Computed values

HSE06+D3(BJ) predicts that monoclinic C2Br4S2 (space group P21/c) has a calculated band gap of 3.7 eV. HSE06 gives tetragonal Ga5HfTi2 (space group I4mm) a calculated band gap of 0.0 eV. GGA-PBEsol gives trigonal CuAgPt (space group P3m1) a calculated band gap of 0.0 eV. In the lab, Cd2BaAs2 (CaAl2Si2-type trigonal, P-3m1) at ambient pressure shows a band gap of 0.4 eV (ceramic, four-probe electrical resistivity versus temperature). HSE06 gives CaAl2Si2-type Cd2BaAs2 (space group P-3m1) (at 1 GPa) a calculated band gap of 1.0 eV. GGA-PBEsol predicts that rhombohedral W4Ta (space group R-3m) (+1% biaxial strain in the (11-20) plane) has a calculated band gap of 0.0 eV. HSE06+D3(BJ) gives monoclinic ordered Zr0.5Ti0.5Se2 (space group P2/m) (remark: doubtful: the gap is so narrow that the bands may be crossed or inverted) a calculated band gap of 0.1 eV. HSE06 gives Hf8Ga2SiGe (space group P422) a calculated band gap of 0.0 eV. AM05 gives trigonal ZnCdBe2Se4 (space group P3m1) a calculated band gap of 1.3 eV. r²SCAN+D3(BJ) predicts that InAlO3 (space group C2/m) has a calculated band gap of 2.6 eV. DD-RSH-CAM gives rhombohedral AgNO3 (space group R-3c) a calculated band gap of 6.3 eV. OFR2 gives TaS2 (space group R-3m) a calculated band gap of 0.0 eV. GW (G0W0@PBE) predicts that trigonal Hf2LiN3 (space group P-3m1) has a calculated band gap of 2.7 eV. HSE06 predicts that cubic AuLi2Si (space group F-43m) has a calculated band gap of 0.0 eV. GW (G0W0@PBE) gives trigonal Hf2NaN3 (space group P-3m1) a calculated band gap of 2.7 eV. In experiments on ZrSi (B27, Pnma), the band gap is 0 eV (metallic, no gap). GGA-PBEsol gives cubic ZrSi (space group Fm-3m) a calculated band gap of 0.0 eV. r²SCAN predicts that cubic HfLi3NaS4 (space group P-43m) has a calculated band gap of 3.9 eV.